Calculated properties

[RPBE against the same mixture] cubic LiCu₃O₄ (space group Pm3̄n), compare: mixture: energy in RPBE above the mixture of its competing phases = 35 meV per atom
[r2SCAN meta-GGA] tetragonal V₃Ni₃Pt₄Be₂ (space group I4̄m2): volume = 13 Å³ per atom
[r2SCAN meta-GGA] Ac2O2S (space group I4/mmm): volume = 22 Å³ per atom
[r2SCAN meta-GGA] rhombohedral NaSbTe₂ (space group R3̄m): volume = 32 Å³ per atom
[PBE linear response] monoclinic NH₄FeS₂ (space group C2/m), transition: Néel: Curie-Weiss temperature by linear response = -2809 K, magnon bandwidth by linear response = 278 meV, magnon speed by linear response = 116.1 km/s
[an optimally tuned hybrid (PBE-based)] trigonal CaMgP₂Se₆ (space group P3̄1c): tuned share of exact exchange at short range = 38.6 %, spread of the Wannier function that it's tuned on = 4.29 Å²
[HSE06 hybrid DFT] cubic Cu₄TiSe₄ (space group P4̄3m): calculated band gap = 2.1 eV; vs lab value: smallest direct gap 1.35 eV (cubic, Cu-disordered, powder, UV-Vis spectrophotometry)
[r2SCAN+U] trigonal RbMnReCl₇ (space group P3m1): calculated band gap = 1.6 eV